| compound | symmetry | case | measured | functional | remark | result |
|---|---|---|---|---|---|---|
| α-cristobalite GeO2 | P41212 | Ag substituting for Ge, 1 in 8 | undoped GeO2 (rutile, P42/mnm): band gap 4.68 eV (10 K, optical absorption) | DD-PBE0 | doubtful | calculated maximum bandgap in the neighbourhood of the Fermi energy 2.329 eV |
| Cd5ZnS2Se4 | P31m | neutral S-on-Cd antisite (next to 1 S and 3 Se), 36-site supercell | - | B3PW91 | - | calculated maximum bandgap in the neighbourhood of the Fermi energy 1.602 eV; calculated energy gap between occupied and unoccupied states 1.602 eV; total spin moment per cell 2 μB; largest atomic spin magnetic moment 0.583 μB |
| yttrium iodide Y2I3 | C2/m | Zr dopant on an Y site (9-fold site), 1 in every 12 substituted | - | vdW-DF | - | calculated maximum bandgap in the neighbourhood of the Fermi energy 0.444 eV; calculated energy gap between occupied and unoccupied states 0.444 eV |
| Ga7AlP3As5 | Cm | S dopant on an As site (site 4 of 5), 1 in every 10 substituted | - | hybrid DFT (HSE06) | - | calculated maximum bandgap in the neighbourhood of the Fermi energy 1.769 eV; calculated energy gap between occupied and unoccupied states 0.000 eV |
| cesium manganese fluoride Cs2MnF5 | P4/mmm | Mg dopant on a Mn site, 1 in every 4 substituted | - | r2SCAN50 | not the ground state | calculated maximum bandgap in the neighbourhood of the Fermi energy 7.910 eV; calculated energy gap between occupied and unoccupied states 7.910 eV; total spin moment per cell 11 μB; largest atomic spin magnetic moment 3.516 μB |
| Li2BeSiTe4 | I-4 | B dopant on a Be site, 1 in every 4 substituted | - | DFT (r2SCAN) | - | calculated maximum bandgap in the neighbourhood of the Fermi energy 1.605 eV; calculated energy gap between occupied and unoccupied states 0.000 eV |
| bismuth indium oxide BiInO3 | R3c | Ge dopant on a Bi site, 1 in every 8 substituted | - | AM05 | - | calculated maximum bandgap in the neighbourhood of the Fermi energy 1.833 eV; calculated energy gap between occupied and unoccupied states 0.611 eV |
| manganese cobalt oxide Mn2CoO6 | - | neutral O vacancy (next to 1 Co and 2 Mn) in a sheet, 27-site supercell | - | hybrid DFT (HSE06) | not the ground state; doubtful: the cell's symmetry or starting geometry may have kept it from a lower structure | calculated maximum bandgap in the neighbourhood of the Fermi energy 2.054 eV; calculated energy gap between occupied and unoccupied states 2.054 eV |
| strontium bismuth oxide SrBi2O6 | P-31m | Hf dopant on a Bi site, 1 in every 6 substituted | undoped SrBi2O6 (P-31m): optical gap 2.0 eV (diffuse reflectance) | AM05 | - | calculated maximum bandgap in the neighbourhood of the Fermi energy 1.374 eV; calculated energy gap between occupied and unoccupied states 0.000 eV |
| strontium hafnium oxide SrHfO3 | Cmcm | - | SrHfO3 (cubic perovskite, Pm-3m): band gap 6.1 eV | hybrid DFT (HSE06) | - | calculated maximum bandgap in the neighbourhood of the Fermi energy 5.604 eV; calculated energy gap between occupied and unoccupied states 5.604 eV |
| Pb2CoTeO6 | C2/m | Cr substituting for Co, 1 in 4 | - | DFT (r2SCAN) | doubtful: the moment doesn't fit the electron count, so bands are partly filled on this k-mesh | calculated maximum bandgap in the neighbourhood of the Fermi energy 0.710 eV; calculated energy gap between occupied and unoccupied states 0.000 eV |
| Li2MnTeO6 | R3 | Se dopant on a Te site, 1 in every 4 substituted | - | DFT (r2SCAN) | - | calculated maximum bandgap in the neighbourhood of the Fermi energy 1.337 eV; calculated energy gap between occupied and unoccupied states 1.337 eV |